Q: What does SevenNet-l3i5 (machine-learned potential) give for Li4Ga2AlInO8 [C2]?
A: The volume is 12.0 Å³/atom.

Task: estimate the MACE-MPA-0 (machine-learned potential) result for PtNiSi2 [#26].
Answer: volume 13.7 Å³/atom

Task: estimate the PBE result for Ag2Ni2Cd3Sn3 [#6].
Answer: volume 20.5 Å³/atom

Task: estimate the PBE result for Li4Zn3CdAs4 [#215].
Answer: volume 18.6 Å³/atom

Task: estimate the MACE-MPA-0 (machine-learned potential) result for ordered In0.5Al0.5N [#156].
Answer: volume 13.2 Å³/atom

Q: What does PBE+D3(BJ) give for ZrSnS2Se2 [#6]?
A: The volume is 23.9 Å³/atom.

Q: What does MACE-MPA-0 (machine-learned potential) give for wurtzite AlSb?
A: The volume is 29.9 Å³/atom.
As measured, AlSb (F-43m) has a volume of 28.86 Å³/atom (diffraction).

Task: estimate the PET-OMat-S (machine-learned potential) result for K4HgP2 [R-3m].
Answer: volume 36.6 Å³/atom
In experiments on it, the volume is 35.78 Å³/atom (diffraction).

Task: estimate the PET-MAD-S 1.6 (machine-learned potential) result for InAl3P3As [#8].
Answer: volume 22.4 Å³/atom

Task: estimate the SevenNet-0 (machine-learned potential) result for NaLiAl2O4 [#20].
Answer: volume 11.9 Å³/atom

Q: What does PBEsol give for ordered In0.75Ga0.25N [#8]?
A: The volume is 14.3 Å³/atom.

Task: estimate the GFN1-xTB (tight binding) result for Si7C [#156].
Answer: volume 19.3 Å³/atom

Q: What does PBEsol give for Mo6MnFeAl4 [#107]?
A: The volume is 14.2 Å³/atom.

Q: What does LDA give for ordered Sn0.5Ge0.5O2 [#65]?
A: The volume is 10.5 Å³/atom.

Q: What does AM05 give for Pd6SiGe2 [#143]?
A: The volume is 14.4 Å³/atom.

Q: What does PBEsol give for Cd3In [#166] (remark: doubtful: it relaxed to a cell whose proportions differ from the given one's by over 8%)?
A: The volume is 22.0 Å³/atom.

Q: What does MACE-MPA-0 (machine-learned potential) give for TaMoN [#129]?
A: The volume is 12.2 Å³/atom.
Experiment gives it a volume of 12.34 Å³/atom (diffraction).

Q: What does PBEsol give for Y2AlSi2 [#71]?
A: The volume is 19.8 Å³/atom.
Experiment gives it a volume of 20.17 Å³/atom (diffraction).

Q: What does SevenNet-l3i5 (machine-learned potential) give for ordered Sn0.5Ge0.5Te [#160]?
A: The volume is 30.6 Å³/atom.

Q: What does PET-OMat-S (machine-learned potential) give for RuCo2NiSi8 [#10]?
A: The volume is 13.6 Å³/atom.

Task: estimate the r²SCAN result for ordered ZnSe0.5S0.5 [#115].
Answer: volume 21.1 Å³/atom

Task: estimate the PET-OMat-S (machine-learned potential) result for Ni3PtGe2Si2 [#6].
Answer: volume 13.7 Å³/atom

Task: estimate the PBEsol result for Tl3GeF7 [#127].
Answer: volume 17.0 Å³/atom

Q: What does Stillinger-Weber (force field) give for CdZnSSe [#160]?
A: The volume is 23.6 Å³/atom.

Q: What does LDA give for Li3PS4 [#121]?
A: The volume is 18.3 Å³/atom.

Task: estimate the PBE result for TiPd2Ag [#59].
Answer: volume 15.8 Å³/atom

Task: estimate the PBE result for AlAg3 [#221].
Answer: volume 17.1 Å³/atom

Task: estimate the rev-vdW-DF2 result for tetragonal FeTe [P4/nmm].
Answer: volume 21.2 Å³/atom
As measured, FeTe (P63/mmc) has a volume of 17.67 Å³/atom (diffraction).

Q: What does PBEsol give for ordered Al0.75Ga0.25Sb [#215]?
A: The volume is 29.2 Å³/atom.

Q: What does GFN1-xTB (tight binding) give for CSi5 [#119]?
A: The volume is 17.9 Å³/atom.

Q: What does r²SCAN+rVV10 give for Zn2Ni2TiSiO8 [#44]?
A: The volume is 9.9 Å³/atom.

Q: What does PBEsol give for CoAl3 [#166]?
A: The volume is 14.0 Å³/atom.